Computed values

With r2SCAN, we obtain for Ir<sub>2</sub>SnPb<sub>7</sub> (space group No. 8) a volume of 26.4 A^3/atom. Calculations on the (11-20) surface plane of Ru<sub>2</sub>Ni<sub>2</sub>Cu<sub>3</sub> (space group No. 160) (6.4 Å film) with HSE06 (remark: doubtful) yield a work function φ of 4.34 eV. With PBEsol, we obtain for rock-salt zinc(II) oxide (space group No. 225) a volume of 9.8 A^3/atom. In the lab, ZnO (P63mc) shows a volume of 11.90 Å³/atom (293 K, diffraction). Calculations on BiSb<sub>11</sub>Te<sub>12</sub> (space group No. 12) (far pair) with r²SCAN+D3(BJ) yield a shortest Bi···Bi pair distance d<sub>min</sub> of 7.730 angstrom.